Simulation summary

formula & symmetry & system & measured & theory & remark & result \\
\hline
fluorite-type CoSi2 & Fm-3m & - & - & DFT-LDA & - & lowest optical phonon frequency at Γ (imaginary shown as negative) 345.4 cm⁻¹ \\
Be$_2$CsBO$_3$F$_2$ & No. 155 & - & - & r2SCAN+D3(BJ) & - & formation enthalpy -3.0 eV atom⁻¹ \\
NaAs & No. 19 & at 2 GPa & - & DFT-LDA & - & hole eff. mass (directional harmonic avg.) 0.566 m_0 \\
ordered In$_{1.5}$Ga$_{0.5}$S$_3$ & No. 146 & - & - & HSEsol & - & theoretical energy band gap 1.2 eV \\
AlB$_5$P$_6$ & No. 187 & - & - & revPBE+D3(BJ) & - & formation enthalpy 0.4 eV atom⁻¹ \\
La$_2$RuBiO$_6$ & No. 146 & at 2.5 GPa & - & SCAN & - & magnetization M 0.1 μB per atom \\
GeSiO4 & Ima2 & at 3 GPa & - & revTPSS & - & theoretical energy band gap 4.1 eV \\
Ta3VO8 & P2/m & -1% biaxial strain in the (001) plane & - & GGA-PBE & - & magnetization M 0.2 μB per atom \\
copper(II) selenide (CuSe) & No. 63 & +1.6% biaxial strain in the (001) plane, other dimensions held & - & GGA-PBEsol & - & theoretical energy band gap 0.0 eV \\
CrB-type ZrCu & - & - & - & LAK & doubtful: it includes the strain energy of another functional's geometry & total energy with respect to the CsCl structure type -41.38 meV per atom \\
SnPb$_3$S$_4$ & No. 123 & +2.4% biaxial strain in the (110) plane & - & DFT-LDA & - & average volume per atom 25 A^3/atom \\
ferroselite (iron diselenide) & - & +1.5% uniaxial strain along [001] & - & DFT-LDA & doubtful & E$_{strain}$ 2.513 meV per atom; tension-positive uniaxial stress 3.418 GPa \\
ordered In$_{0.75}$Al$_{0.25}$P$_{0.75}$As$_{0.25}$ & No. 39 & +0.5% uniaxial strain along [010] & - & GGA-PBEsol & - & electron band mass 0.07 m_0 \\
CrNaSe$_2$ & No. 166 & - & volume 20.34 Å³/atom (4 K, diffraction) & r²SCAN & - & average volume per atom 21 A^3/atom \\
ordered In$_{0.5}$Al$_{0.5}$Sb & No. 8 & -1% biaxial strain in the (100) plane & - & LDA (VWN) & - & density of states within about 0.2 eV of the Fermi energy 0.436 states/eV per atom \\
Mg2Cu3Au & R-3m & - & - & EAM (force field) & doubtful: it relaxed to a cell whose proportions differ from the given one's by over 8% & lowest optical phonon frequency at Γ (imaginary shown as negative) 37.67 cm⁻¹ \\
ordered ZnS$_{0.5}$Se$_{0.5}$ & No. 156 & - & - & PET-OMat-S (machine-learned potential) & - & lowest optical phonon frequency at Γ (imaginary shown as negative) 62.30 cm⁻¹ \\
SrBi2Mn2O8 & R-3 & - & - & r²SCAN & - & magnetization M 0.0 μB per atom \\
silicon carbide (SiC) & No. 8 & - & SiC (51-layer polytype, R3m): volume 10.34 Å³/atom (diffraction) & r²SCAN & - & average volume per atom 11 A^3/atom \\
ordered Sn$_{0.25}$Ge$_{0.75}$ & No. 187 & - & - & B3PW91 & doubtful & theoretical E$_g$^dir 0.442 eV \\
kesterite-type SnHgCu$_2$S$_4$ & - & - & - & PET-OMat-S (machine-learned potential) & - & average volume per atom 22 A^3/atom \\
SnAuMgLi & No. 216 & - & - & GGA-PBEsol & - & density of states within about 0.2 eV of the Fermi energy 0.172 states/eV per atom; Fermi-surface average of v$_F$ 8.106 10⁵ m/s \\
EuTiCo11 & Imm2 & - & - & PBE+U & - & magnetization M 0.7 μB per atom \\
WZ indium phosphide & - & +2% uniaxial strain along [0001] & InP (P63mc): band gap 1.42 eV (nanostructure, 300 K, photoluminescence) & GGA-PBEsol & - & theoretical E$_g$^dir 0.418 eV \\
Al$_2$NiCu$_2$Ag$_3$ & No. 38 & - & - & GGA-PBEsol & - & density of states within about 0.2 eV of the Fermi energy 0.345 states/eV per atom \\
CSi$_3$ & No. 160 & - & - & GFN1-xTB (tight binding) & - & lowest optical phonon frequency at Γ (imaginary shown as negative) 133.7 cm⁻¹ \\
ordered SnTe$_{0.5}$S$_{0.5}$ & No. 123 & - & - & DFT-LDA & - & average volume per atom 27 A^3/atom \\
SnInAu$_2$Co & No. 156 & - & - & GGA-PBE & - & formation enthalpy 0.1 eV atom⁻¹ \\
LiFeC2O6 & R32 & +1.5% uniaxial strain along [0001] & - & GGA-PBE & - & mean transverse strain ε$_{trans}$ -0.124 % \\
SiSSe & No. 24 & - & - & DFT-LDA & - & average volume per atom 22 A^3/atom \\
AlPbGeH & No. 156 & +1.5% uniaxial strain along [0001] & - & DFT-LDA & - & density of states within about 0.2 eV of the Fermi energy 0.129 states/eV per atom; E$_{strain}$ 0.628 meV per atom; tension-positive uniaxial stress 0.632 GPa \\
ReMoSe$_4$ & No. 187 & - & - & DFT-LDA & doubtful: it includes the strain energy of another functional's geometry & formation enthalpy -0.4 eV atom⁻¹ \\